HfW2TiO8 (P2/m) | MACE-MPA-0 (machine-learned potential) (remark: doubtful: it relaxed to a cell whose proportions differ from the given one's by over 8%) | atomic volume: 12.1 Å3/atom
sinoite (disilicon dinitride oxide) | SevenNet-0 (machine-learned potential) | atomic volume: 12.2 Å3/atom [lab value: volume 11.82 Å³/atom (diffraction)]